RbVF$_4$ (No. 127) | HSE06 | computed VBM–CBM gap 3.5 eV
BaLa$_2$O$_4$ (No. 166) | r2SCAN | V/N 18 A^3/atom
LiMnAs (No. 129) | r2SCAN+rVV10 | V/N 18 A^3/atom; vs experiment: volume = 18.72 Å³/atom (diffraction)
barium sulphite (No. 11) | PBE0 | computed minimum direct energy gap 6.65 eV | mass density 4.38 g/cm3 | energy relative to competing phases 92 meV per atom; vs experiment: density = 4.44 g/cm³
caesium manganese chloride (No. 166) | r2SCAN+rVV10 | magnetic moment per atom 0.0 μB per atom
Rb$_2$MgNi$_2$Se$_4$ (No. 69) | r2SCAN+rVV10 | heat of formation -0.9 eV atom⁻¹
Gd2In (P63/mmc) | r2SCAN | bulk modulus B$_0$ 54 GPa
Rb$_2$BiF$_5$ (No. 63) | r2SCAN | mass density 5.12 g/cm3 | atomization energy per atom 3.82 eV atom⁻¹
orthorhombic potassium metaniobate | an optimally tuned hybrid with spin-orbit coupling | computed VBM–CBM gap 3.9 eV
TlWF$_7$ (No. 146) | r2SCAN+rVV10 | bulk modulus B$_0$ 27 GPa
Al$_5$CrO$_6$(OH)$_6$ (No. 6) | r2SCAN+U | magnetic moment per atom 0.0 μB per atom
KAu$_3$Se$_2$ (No. 12) | r2SCAN | heat of formation -0.4 eV atom⁻¹
SrCu(SeO$_3$)$_2$ (No. 15) | r2SCAN | V/N 15 A^3/atom; vs experiment: volume = 15.26 Å³/atom (diffraction)
YBr3 (P63/mmc) | r2SCAN+D4 | V/N 39 A^3/atom
monoclinic cobalt diarsenide | HSE06 | computed minimum direct energy gap 0.40 eV; vs experiment: band gap = 0.35 eV (thermal gap, approximate)
VO(OH) (P212121) | r2SCAN+rVV10 | highest magnetic moment on any atom 1.55 Bohr magnetons | magnetization 0.72 T | magnetic energy difference ΔE = E$_{other}$ − E$_{FM}$ (lowest-energy other order) 11 meV per magnetic atom
HgZn$_2$FeS$_4$ (No. 115) | r2SCAN | heat of formation -0.6 eV atom⁻¹
U$_7$Si$_2$P (No. 107) | r2SCAN | heat of formation -0.4 eV atom⁻¹
La2CrRuO6 (#14) | r2SCAN | mass density 7.18 g/cm3 | atomization energy per atom 6.25 eV atom⁻¹
lithium cadmium borate (No. 174) | PBE | mass density 4.39 g/cm3 | energy relative to competing phases -32 meV per atom | atomization energy per atom 4.96 eV atom⁻¹; vs experiment: density = 4.5 g/cm³ (hexagonal, single crystal)
SrAg$_2$Ta$_2$O$_7$ (No. 139) | r2SCAN+rVV10 | V/N 14 A^3/atom
K2PbO3 (Cmc21) | DD-RSH-CAM with spin-orbit coupling | computed VBM–CBM gap 4.2 eV
Li$_3$Ca$_3$AsP$_2$ (No. 189) | HSE06 | computed minimum direct energy gap 2.03 eV
HfTi$_2$H$_4$ (No. 227) | r2SCAN | mass density 7.06 g/cm3 | energy relative to competing phases -15 meV per atom | atomization energy per atom 4.08 eV atom⁻¹ | DOS at the Fermi level 0.06 per eV per atom
GaRuO$_4$ (No. 14) | r2SCAN | magnetic moment per atom 0.0 μB per atom
Er$_3$Ag$_3$Sb$_4$ (No. 220) | HSE06 (remark: 4f levels left out) | computed minimum direct energy gap 1.13 eV
PbAu2S2 (C2/c) | optB86b-vdW | mass density 9.11 g/cm3 | energy relative to competing phases 25 meV per atom
cesium orthoborate (No. 63) | PBE | magnetic moment per atom 0.0 μB per atom
Mg$_2$(BH$_4$)F$_3$ (No. 148), orbitals: B F H Mg | r2SCAN+rVV10 | layer exfoliation energy 4.8 meV Å⁻² | monolayer VBM B(s) fraction 0.0 % | monolayer VBM B(p) fraction 43 % | monolayer VBM F(s) fraction 0.0 % | monolayer VBM F(p) fraction 0.0 % | monolayer VBM H(s) fraction 55 %
iodic anhydride (No. 2) | r2SCAN+D3 | mass density 5.21 g/cm3; vs experiment: I2O5 (P21/c): density = 4.98 g/cm³ (298 K)
TaSbO$_4$ (No. 63) | PBE | mass density 7.10 g/cm3 | energy relative to competing phases 61 meV per atom | atomization energy per atom 6.05 eV atom⁻¹; vs experiment: TaSbO4 (stibiotantalite, Pna21): density = 7.53 g/cm³
BC$_2$N (No. 6) | r2SCAN+rVV10 | V/N 9 A^3/atom